Calculated properties

LDA gives Sc$_{4}$Si$_{3}$ (No. 220) a mean density of states in a window of roughly ±0.4 eV centred on E$_{F}$ of 0.547 states/eV per atom. DD-RSH-CAM gives Al$_{3}$P$_{2}$As (No. 115) (pressure: 3 GPa) a calculated lowest direct band-gap energy E$_{dir}$ of 2.145 eV. PET-MAD-S 1.6 (machine-learned potential) gives TaSc$_{2}$Mg (No. 65) a bulk modulus B of 58 GPa. GGA-PBEsol predicts that Rb2TeS2F4 (C2/m) has a CBM effective mass of 1.09 m_e. HSE03 predicts that In$_{4}$NAs$_{3}$ (No. 38) has a mean density of states in a window of roughly ±0.2 eV centred on E$_{F}$ of 0.101 states/eV per atom. GGA-PBEsol predicts that ordered Al$_{0.25}$Ga$_{0.75}$P (No. 156) (sheared by +1.8% between the [0001] and [1$\bar{1}$00] axes) has an energy relative to the unstrained structure of 0.822 meV atom⁻¹ and a shear stress τ of 0.724 GPa. BLYP gives LiBSe$_{2}$ (No. 122) (pressure: 4.5 GPa) a cell volume per atom of 17 Å³/atom. GGA-PBEsol gives B5As2P3 (R3m) an ε(0) of 10. r²SCAN predicts that Rb$_{2}$TeO$_{2}$F$_{4}$ (No. 87) (uniaxial [001] strain of -2.4%) has a cell volume per atom of 19 Å³/atom. r²SCAN gives Al$_{5}$PAs$_{2}$Sb$_{2}$ (No. 44) (remark: without LO-TO splitting) a highest phonon wavenumber at q = 0 (without LO–TO splitting) of 417 cm^-1. GGA-PBEsol predicts that In$_{4}$Hg$_{4}$Sr$_{3}$Ba (No. 6) (using the BaSr$_{3}$Zn$_{4}$In$_{4}$ cell parameters) (remark: without LO-TO splitting) has a highest phonon wavenumber at q = 0 (without LO–TO splitting) of 164 cm^-1. HSE gives AlRh$_{3}$Sr$_{2}$ (No. 166) a mean density of states in a window of roughly ±0.2 eV centred on E$_{F}$ of 0.330 states/eV per atom. r²SCAN+SOC predicts that Ga$_{2}$Cu$_{2}$SrBa (No. 164) has a cell volume per atom of 25 Å³/atom. MACE-MPA-0+D3(BJ) (machine-learned potential) predicts that Bi$_{2}$Se$_{2}$IBr (No. 6) has a frequency of the lowest Γ-point optical mode (negative values denote imaginary frequencies) of 38.21 cm^-1. r²SCAN gives Ba$_{2}$BN$_{2}$Cl (No. 166) (remark: without LO-TO splitting) a highest phonon wavenumber at q = 0 (without LO–TO splitting) of 1742 cm^-1. HSE gives TaRu$_{4}$Ti$_{3}$ (No. 47) (remark: doubtful: it includes the strain energy of another functional's geometry) a ΔH$_{f}$ of -0.9 eV/atom. vdW-DF3-opt2 gives GaAlLa$_{2}$O$_{6}$ (No. 148) (remark: doubtful: the cell and its end members may not have kept one structure) a ΔE$_{mix}$ vs. R$\bar{3}$c LaAlO$_{3}$ and R$\bar{3}$c LaGaO$_{3}$ of 4.014 meV atom⁻¹. DD-r²SCANH predicts that Cd$_{5}$SSe$_{3}$Te (No. 160) has a calculated E$_{gap}$ of 1.1 eV. LDA predicts that AlSb (No. 136) has a cell volume per atom of 30 Å³/atom. When AlSb (F-43m) is measured, the volume is 28.86 Å³/atom (diffraction). HSE predicts that TlPN2 (Fd-3m) has a cell volume per atom of 13 Å³/atom. r²SCAN predicts that TaPd5 (Cmmm) (+0.8% biaxial strain in the (010) plane) has a lattice parameter along the a axis of 3.983 Å, a lattice parameter b of 11.52 Å, a length of lattice vector c of 3.994 Å, a calculated density of 12.93 g/cm^3, an average distance from each atom to its closest neighbor of 2.720 Å and a minimum first-shell distance around Ta of 2.708 Å. HSE predicts that ScYCO (No. 186) (using the YAlCO cell parameters) has a calculated E$_{gap}$ of 2.5 eV. HSE gives FeV$_{2}$ (No. 164) (pressure: 5 GPa) a calculated E$_{gap}$ of 0.0 eV. TM gives AlCd$_{2}$AgTe$_{4}$ (No. 121) a calculated E$_{gap}$ of 1.2 eV.